Simulation summary

defect chalcopyrite manganese gallium sulfide | r²SCAN+rVV10 | volume 21.4 Å³/atom [experiment: MnGa2S4 (C2/c): volume 20.77 Å³/atom (diffraction)]
NaCl-type strontium sulphide | r²SCAN+rVV10 | volume 27.2 Å³/atom [experiment: volume 27.26 Å³/atom (diffraction)]
Ag₂HgGeTe₂Se₂ [C2, No. 5] | r²SCAN | volume 29.4 Å³/atom
Co₂PdTe₆ [P3̄1m, No. 162] | r²SCAN+rVV10 | volume 23.1 Å³/atom
Mg₂Pd₂Ga [Immm, No. 71] | r²SCAN | volume 17.3 Å³/atom
Ba₂MnTiO₅ [Ima2, No. 46] | r²SCANh | volume 14.5 Å³/atom
Sc₇Ru₂Te₂ [Imm2, No. 44] | r²SCAN | volume 22.0 Å³/atom
Ba2SnBi2 [Immm] | r²SCAN+rVV10 | volume 37.6 Å³/atom
LaHg₂Te [Cmcm, No. 63] | r²SCAN+rVV10 | volume 28.5 Å³/atom
B3 calcium monotelluride | r²SCAN | volume 44.4 Å³/atom [experiment: CaTe (Fm-3m): volume 31.93 Å³/atom (diffraction)]
HgSi₈S [R3m, No. 160] | r²SCAN+rVV10 | volume 20.9 Å³/atom
TaMn₃Pd₁₂ [I4/mmm, No. 139] | r²SCAN | volume 15.0 Å³/atom
Sc₃Ga₅O₁₂ [Ia3̄d, No. 230] | r²SCAN | volume 10.7 Å³/atom
NiIr3O6 [P2/m] | r²SCAN | volume 11.0 Å³/atom
Cd2SiO5 [Imm2] | r²SCAN | volume 16.6 Å³/atom
Sc6Se5S [C2/m] | r²SCAN | volume 20.1 Å³/atom